Calculated properties

Y<sub>2</sub>CoZn (space group Pmn2<sub>1</sub>, No. 31) / GGA-PBE / formation energy: -0.26 eV/atom
Fe<sub>3</sub>O<sub>5</sub> (space group P-1, No. 2) / r2SCAN+U / formation energy: -1.48 eV/atom
ScCoSi (space group P-62m, No. 189), spin-restricted / r²SCAN / formation energy: -0.61 eV/atom
LiLa<sub>3</sub>Se<sub>5</sub> (space group P6<sub>3</sub>/mcm, No. 193) / r²SCAN / formation energy: -2.16 eV/atom
BaFe<sub>2</sub>AsTe<sub>2</sub> (space group Cmcm, No. 63) / r2SCAN+rVV10 / formation energy: -0.73 eV/atom
Ti<sub>2</sub>CuAg (space group Pmma, No. 51) / optB86b-vdW / formation energy: -0.05 eV/atom
Gd3CHSe2 (space group P63/mmc) / GGA-PBE / formation energy: -1.25 eV/atom
BaCdSbF (space group P4/nmm, No. 129) / r2SCAN+rVV10 / formation energy: -2.05 eV/atom
Ba<sub>2</sub>Mn<sub>3</sub>As<sub>2</sub>Te<sub>2</sub> (space group P-4m2, No. 115) / r²SCAN / formation energy: -1.10 eV/atom
double perovskite Ca<sub>2</sub>FeReO<sub>6</sub> / r²SCAN / formation energy: -2.38 eV/atom
RhV2O6 (space group P42/mnm) / r²SCAN / formation energy: -2.10 eV/atom
Y<sub>2</sub>GeTe (space group R-3m, No. 166) / GGA-PBE / formation energy: -1.22 eV/atom
Y<sub>2</sub>Be<sub>2</sub>O<sub>5</sub> (space group P-1, No. 2) / r²SCAN / formation energy: -3.37 eV/atom
CsLuCdTe3 (space group Cmcm) / r2SCAN+rVV10 / formation energy: -1.24 eV/atom
Tl<sub>2</sub>HfSe<sub>3</sub> (space group P2<sub>1</sub>/m, No. 11) / r2SCAN+rVV10 / formation energy: -1.03 eV/atom
NbAs (niobium arsenide) (space group I4<sub>1</sub>md, No. 109) / GGA-PBE / formation energy: -0.69 eV/atom
Pb<sub>2</sub>HgO<sub>2</sub>Cl<sub>2</sub> (space group C2/m, No. 12) / r2SCAN+rVV10 / formation energy: -1.21 eV/atom
Ba2BeSi2O7 (space group P-421m) / r²SCAN / formation energy: -3.15 eV/atom
CuSbCl<sub>4</sub> (space group I4<sub>1</sub>/a, No. 88) / r²SCAN / formation energy: -0.79 eV/atom
Ag<sub>2</sub>MnSnSe<sub>4</sub> (space group Pmn2<sub>1</sub>, No. 31) / r2SCAN+rVV10 / formation energy: -0.42 eV/atom
HgReCl<sub>6</sub> (space group R3, No. 146) / HSE / formation energy: -0.77 eV/atom
SrOs2As2 (space group I4/mmm), no spin / r²SCAN / formation energy: -0.41 eV/atom
CsBi(SeO4)2 (space group P-3) / r²SCAN / formation energy: -1.11 eV/atom
1T-zirconium disulfide / optB86b-vdW / formation energy: -1.64 eV/atom [measured: formation enthalpy = -576.9 kJ/mol (at 298 K)]